First-principles data

PBE+U predicts that Ca₄GdGa₂As₆ (Pbam) has a volume per atom of 24 A^3/atom.

DFT (PBEsol) gives PtTiN₂ (R3̄m) a volume per atom of 10 A^3/atom.

DFT (PBE) gives ZrSiO4 (F-43m) a volume per atom of 24 A^3/atom. In the lab, ZrSiO4 (I41/amd) shows a volume of 10.94 Å³/atom (diffraction).

DFT (PBE) predicts that Mg₂ScGa₃O₈ (Cm) ((001) in-plane biaxial strain of +1.5%) has a volume per atom of 11 A^3/atom.

MACE-MPA-0 (machine-learned potential) predicts that MnFe₂Ni₉ (Cmmm) has a volume per atom of 11 A^3/atom.

rigid-ion Morse (force field) predicts that Ba3ZrTi2O9 (P4mm) (at 15 GPa) has a volume per atom of 13 A^3/atom.

r2SCAN meta-GGA predicts that LaGdV₂O₆ (P4/mmm) (remark: not the ground state) has a volume per atom of 12 A^3/atom.

PET-OMat-S (machine-learned potential) predicts that K5AgSe3 (P-62m) has a volume per atom of 38 A^3/atom.